Sn2TiS6 in C2/m by PET-OMAD-S+D3(BJ) (machine-learned potential) -> incompressibility 48 GPa
ordered PdGe0.5Si0.5 in Pmc21 by PET-OMAD-S (machine-learned potential) -> incompressibility 147 GPa
Cu2Zn3Sr in P6/mmm by PET-OMAD-S (machine-learned potential) -> incompressibility 75 GPa
Ta2WN3 in R32 by MACE-MPA-0 (machine-learned potential) -> incompressibility 372 GPa
Mg3S2Te in P31m by PET-MAD-S 1.6 (machine-learned potential) -> incompressibility 49 GPa
Bi2S2Se in P2/m by MACE-MPA-0+D3(BJ) (machine-learned potential) -> incompressibility 38 GPa
B1 AlN by PET-MAD-S 1.6 (machine-learned potential) -> incompressibility 230 GPa [experiment: bulk modulus 295 GPa (powder, diamond anvil cell equation of state)]
zinc-blende CdTe in F-43m by r2SCAN+D3(BJ) -> incompressibility 42 GPa [experiment: bulk modulus 44.5 GPa (zincblende)]
NbTaN in P3m1 by PET-OMAD-S (machine-learned potential) -> incompressibility 245 GPa
Pt3NiTi4Si4 in P-43m by PET-OMat-S (machine-learned potential) -> incompressibility 160 GPa
Cd6S4TeSe in Cm by PET-MAD-S 1.6 (machine-learned potential) -> incompressibility 63 GPa
InAl2ScN4 in Pmmm by DFT-LDA -> incompressibility 233 GPa
Fe3Cu in Pm-3m by GGA-PBEsol -> incompressibility 173 GPa
ordered Al0.5Ga0.5Sb in P3m1 by PET-OMAD-S (machine-learned potential) -> incompressibility 49 GPa
Fe2CoPt2Mn3 in C2/m by MACE-MPA-0 (machine-learned potential) -> incompressibility 137 GPa
W4Ta2C3N3 in Cm by PET-OMat-S (machine-learned potential) -> incompressibility 356 GPa
ZrHf2SSe5 in Cm by r2SCAN+D3(BJ) -> incompressibility 35 GPa
Al2Ga2InAs2P3 in Cm by MACE-MPA-0 (machine-learned potential) -> incompressibility 79 GPa
ScIn2AlN4 in Pmmm by GGA-PBE -> incompressibility 187 GPa
ordered Ge0.7Sn0.1Si0.2 in Imm2 by GFN1-xTB (tight binding) -> incompressibility 72 GPa
Al2GaAs3 in Imm2 by MACE-MPA-0+D3(BJ) (machine-learned potential) -> incompressibility 84 GPa
zinc-blende CdSe in F-43m by Stillinger-Weber (force field) -> incompressibility 54 GPa [experiment: CdSe (P63mc): bulk modulus 53.4 GPa]
L10 AuPd in P4/mmm by PET-MAD-S 1.6 (machine-learned potential) -> incompressibility 142 GPa
Zn4Li4AsP3 in P-43m by PET-OMAD-S (machine-learned potential) -> incompressibility 65 GPa
ScLa3 in P63/mmc by PET-OMat-S (machine-learned potential) -> incompressibility 27 GPa
inverse perovskite PbCa3O by DFT-LDA -> incompressibility 66 GPa
Ga4AlP4Sb in Cm by PET-MAD-S 1.6 (machine-learned potential) -> incompressibility 71 GPa
Y2Al4InGaN8 in C2/m by PET-OMat-S (machine-learned potential) -> incompressibility 188 GPa
GaAl2In2As5 in C2 by MACE-MPA-0 (machine-learned potential) -> incompressibility 63 GPa
Al3NiPt in P3m1 by r2SCAN+rVV10 -> incompressibility 157 GPa
InScYN3 in I4mm by GGA-PBE -> incompressibility 161 GPa
SnHgCO in R3m by SevenNet-0 (machine-learned potential) -> incompressibility 109 GPa